tetragonal BaGa4Si3 in P4/mmm / r2SCAN+SOC / electronic DOS in a window of about ±0.2 eV centered on the Fermi energy: 0.279 states/eV per atom
PtS in P42/mmc, -4.5% biaxial strain in the (100) plane, other dimensions held / r2SCAN / strain energy per atom: 107.5 meV atom⁻¹ / mean in-plane stress (negative in compression): -22.82 GPa
hexagonal Hf5TiS6 in P-62m, +2% biaxial strain in the (0001) plane, other dimensions held / PET-OMAD-S (machine-learned potential) (remark: without LO-TO splitting) / highest-frequency Γ mode without LO–TO splitting: 349 cm-1
orthorhombic La3Cd2Sn2 in Immm / r2SCAN / formation energy per atom: -0.68 eV atom⁻¹
hexagonal CuCN in P6mm / optB88-vdW (remark: doubtful: it relaxed to a cell whose proportions differ from the given one's by over 8%; without LO-TO splitting) / highest-frequency Γ mode without LO–TO splitting: 2193 cm-1
4H-Ge in P63/mmc, -0.8% uniaxial strain along [11-20] / PBEsol / strain energy per atom: 0.557 meV atom⁻¹ / applied uniaxial stress (σ > 0 for tension): -0.918 GPa
cubic Fr2TlScCl6 in Fm-3m / PBE0-1/3 / cell volume per atom: 34.8 Å^3/atom
monoclinic PbZnSn2Se4 in C2/m / HSE06 / theoretical direct band gap: 0.996 eV
trigonal RaP2O6 in P-31m / r2SCAN (remark: without LO-TO splitting) / highest-frequency Γ mode without LO–TO splitting: 911 cm-1
cubic HfRh3B in Pm-3m / AM05 / theoretical E_g: 0.00 eV
HfZrMn4 in F-43m, -1% uniaxial strain along [110] / HSE06 / electronic DOS in a window of about ±0.2 eV centered on the Fermi energy: 0.647 states/eV per atom / spin polarization near E_F: -40.80 % / largest single-site spin moment (m_max): 3.801 Bohr magnetons
tetragonal ordered In0.5Ga0.5Te in P4/mmm / r2SCAN+rVV10 / electronic DOS in a window of about ±0.2 eV centered on the Fermi energy: 0.427 states/eV per atom / mean magnitude of the group velocity on the Fermi surface: 8.301 10⁵ m/s
trigonal CoPdNi4 in P3m1, +1.2% uniaxial strain along [11-20] / SCAN+rVV10 / electronic DOS in a window of about ±0.2 eV centered on the Fermi energy: 0.896 states/eV per atom / spin polarization near E_F: -65.29 % / largest single-site spin moment (m_max): 1.990 Bohr magnetons
tetragonal TiNbRu2 in P4/mmm, +3.6% shear strain between [100] and [001] / HSE06 (remark: without LO-TO splitting) / highest-frequency Γ mode without LO–TO splitting: 268 cm-1
cubic TiOsTe in F-43m / r2SCAN (remark: doubtful) / average high-frequency dielectric constant: 17.56 / lattice thermal conductivity at 300 K, averaged over x, y and z: 20.96 W/mK / average κ_L at 300 K (isotopically pure): 21.57 W/mK / n_∞ (orientational average): 4.190
A-type Y2O3 in P-3m1 / LDA (remark: without LO-TO splitting) / highest-frequency Γ mode without LO–TO splitting: 520 cm-1; vs lab value: Y2O3 (Ia-3): highest zone-centre phonon 592 cm⁻¹ (powder, Raman)